HSE06 run on Hg4SSeTe2 [P-42m], with the lattice vectors of Cd4SSeTe2 finished: calculated band gap = 0.00 eV
HSE06 run on Na2Al2S3Te [C2] finished: calculated band gap = 4.08 eV
LDA (VWN) run on LuIrSi3 [I4mm] finished: calculated band gap = 0.00 eV
HSE06 run on VWMoRu [F-43m] finished: calculated band gap = 0.00 eV
r²SCAN+rVV10 run on CuAl2 (copper dialuminide) [P21/m] finished: calculated band gap = 0.00 eV [experiment: CuAl2 (CuAl2 type, I4/mcm): band gap = 0 eV (a metal, no gap)]
GAM run on Ge2SeS [Pmc21] finished: calculated band gap = 1.15 eV [experiment: Ge2SeS (alloy, Pnma): band gap = 1.28 eV (optical absorption)]
HSE06 run on CsCu3S2 [P-3m1] finished: calculated band gap = 2.71 eV
LDA run on Ga2S3 [Pbcn] finished: calculated band gap = 0.40 eV [experiment: Ga2S3 (Cc): band gap = 3.4 eV]